V2AuN [R-3m] by r²SCAN → modulus of elasticity in shear 101 GPa, elastic modulus (E) 259 GPa, negative ratio of transverse to axial strain 0.28, density 10.5 g/cm3, bulk modulus under hydrostatic loading 195 GPa, universal elastic anisotropy index 0.35
Sc4N3F2 [C2/m] by r²SCAN → modulus of elasticity in shear 80.8 GPa, elastic modulus (E) 202 GPa, negative ratio of transverse to axial strain 0.25, density 3.81 g/cm3, bulk modulus under hydrostatic loading 133 GPa, universal elastic anisotropy index 0.75
Zr4GeN2 [Cmcm] by r²SCAN → modulus of elasticity in shear 95.8 GPa, elastic modulus (E) 245 GPa, negative ratio of transverse to axial strain 0.28, density 7.09 g/cm3, bulk modulus under hydrostatic loading 182 GPa, universal elastic anisotropy index 0.31
α-quartz BeF2 [P3121] by r²SCAN → modulus of elasticity in shear 25.4 GPa, elastic modulus (E) 56.5 GPa, negative ratio of transverse to axial strain 0.11, density 2.40 g/cm3, bulk modulus under hydrostatic loading 24.0 GPa, universal elastic anisotropy index 0.83; vs observed: BeF2 (amorphous): Poisson's ratio = 0.147 (298 K), bulk modulus = 19 GPa (adiabatic); BeF2 (amorphous, glass): density = 1.99 g/cm³
Sr4Mg3Ag2 [C2/m] by r²SCAN → modulus of elasticity in shear 9.5 GPa, elastic modulus (E) 24.9 GPa, negative ratio of transverse to axial strain 0.31, density 3.51 g/cm3, bulk modulus under hydrostatic loading 21.3 GPa, universal elastic anisotropy index 2.1
Pt7Sb [Fm-3m] by r²SCAN → modulus of elasticity in shear 33.2 GPa, elastic modulus (E) 95.3 GPa, negative ratio of transverse to axial strain 0.43, density 19.4 g/cm3, bulk modulus under hydrostatic loading 239 GPa, universal elastic anisotropy index 0.24
CeCuOTe [P21/m] by r²SCAN → modulus of elasticity in shear 30.1 GPa, elastic modulus (E) 79.3 GPa, negative ratio of transverse to axial strain 0.32, density 7.20 g/cm3, bulk modulus under hydrostatic loading 70.1 GPa, universal elastic anisotropy index 0.83
La3Ag2In [P4/mmm] by r²SCAN → modulus of elasticity in shear 17.9 GPa, elastic modulus (E) 48.3 GPa, negative ratio of transverse to axial strain 0.35, density 7.17 g/cm3, bulk modulus under hydrostatic loading 52.6 GPa, universal elastic anisotropy index 1.1
C11H6AgNO4 [P-1] by r2SCAN+rVV10 → modulus of elasticity in shear 8.4 GPa, elastic modulus (E) 22.3 GPa, negative ratio of transverse to axial strain 0.33, density 2.38 g/cm3, bulk modulus under hydrostatic loading 17.5 GPa, universal elastic anisotropy index 4.3
TiCoSn [Pnma] by r²SCAN → modulus of elasticity in shear 52.2 GPa, elastic modulus (E) 136 GPa, negative ratio of transverse to axial strain 0.30, density 7.52 g/cm3, bulk modulus under hydrostatic loading 107 GPa, universal elastic anisotropy index 0.79
PtAg5 [P-62m] by r²SCAN → modulus of elasticity in shear 35.4 GPa, elastic modulus (E) 97.0 GPa, negative ratio of transverse to axial strain 0.37, density 12 g/cm3, bulk modulus under hydrostatic loading 124 GPa, universal elastic anisotropy index 0.32
CoNiPt2 [P4/mmm] by r²SCAN → modulus of elasticity in shear 105 GPa, elastic modulus (E) 272 GPa, negative ratio of transverse to axial strain 0.30, density 15.9 g/cm3, bulk modulus under hydrostatic loading 227 GPa, universal elastic anisotropy index 0.55
W3CrB4 [Imm2] by r²SCAN → modulus of elasticity in shear 219 GPa, elastic modulus (E) 537 GPa, negative ratio of transverse to axial strain 0.23, density 13.5 g/cm3, bulk modulus under hydrostatic loading 326 GPa, universal elastic anisotropy index 0.10
Ce6Mg23Ge [Fm-3m] by r²SCAN → modulus of elasticity in shear 22.3 GPa, elastic modulus (E) 56.1 GPa, negative ratio of transverse to axial strain 0.26, density 3.15 g/cm3, bulk modulus under hydrostatic loading 39.0 GPa, universal elastic anisotropy index 0.76
Ta3W2Mo [Cmmm] by r²SCAN → modulus of elasticity in shear 75.1 GPa, elastic modulus (E) 205 GPa, negative ratio of transverse to axial strain 0.36, density 16.6 g/cm3, bulk modulus under hydrostatic loading 251 GPa, universal elastic anisotropy index 0.22
Pd4CuAl3 [P4/mmm] by r²SCAN → modulus of elasticity in shear 49.5 GPa, elastic modulus (E) 135 GPa, negative ratio of transverse to axial strain 0.37, density 8.51 g/cm3, bulk modulus under hydrostatic loading 171 GPa, universal elastic anisotropy index 3.9
CaBe2Ge2 [P4/nmm] by r²SCAN → modulus of elasticity in shear 58.0 GPa, elastic modulus (E) 140 GPa, negative ratio of transverse to axial strain 0.21, density 4.27 g/cm3, bulk modulus under hydrostatic loading 79.8 GPa, universal elastic anisotropy index 0.28; vs observed: density = 4.21 g/cm³ (CaBe2Ge2 type, X-ray diffraction)
Y3Ni2Al9 [Immm] by r²SCAN → modulus of elasticity in shear 67.7 GPa, elastic modulus (E) 163 GPa, negative ratio of transverse to axial strain 0.20, density 4.14 g/cm3, bulk modulus under hydrostatic loading 91.4 GPa, universal elastic anisotropy index 0.16
CaAg2Si2 [I4/mmm] by r²SCAN → modulus of elasticity in shear 44.4 GPa, elastic modulus (E) 113 GPa, negative ratio of transverse to axial strain 0.28, density 5.43 g/cm3, bulk modulus under hydrostatic loading 83.9 GPa, universal elastic anisotropy index 0.14
ordered CaSn0.5Ge0.5 [Amm2] by r²SCAN → modulus of elasticity in shear 31.4 GPa, elastic modulus (E) 76.9 GPa, negative ratio of transverse to axial strain 0.22, density 4.10 g/cm3, bulk modulus under hydrostatic loading 46.2 GPa, universal elastic anisotropy index 0.16
ScMg6Zr [P4/mmm] by r²SCAN → modulus of elasticity in shear 28.9 GPa, elastic modulus (E) 72.8 GPa, negative ratio of transverse to axial strain 0.26, density 2.60 g/cm3, bulk modulus under hydrostatic loading 50.1 GPa, universal elastic anisotropy index 2.8
MnPd5Sn [P4/mmm] by r²SCAN → modulus of elasticity in shear 47.4 GPa, elastic modulus (E) 128 GPa, negative ratio of transverse to axial strain 0.35, density 10.1 g/cm3, bulk modulus under hydrostatic loading 144 GPa, universal elastic anisotropy index 1.7
TiTa5C6 [C2/m] by r²SCAN → modulus of elasticity in shear 229 GPa, elastic modulus (E) 557 GPa, negative ratio of transverse to axial strain 0.22, density 12.9 g/cm3, bulk modulus under hydrostatic loading 327 GPa, universal elastic anisotropy index 0.17; vs observed: TiTa5C6 (alloy, Fm-3m): Young's modulus = 544 GPa
Ca5MgNi4 [C2/m] by r²SCAN → modulus of elasticity in shear 13.7 GPa, elastic modulus (E) 36.0 GPa, negative ratio of transverse to axial strain 0.31, density 3.04 g/cm3, bulk modulus under hydrostatic loading 31.0 GPa, universal elastic anisotropy index 2.7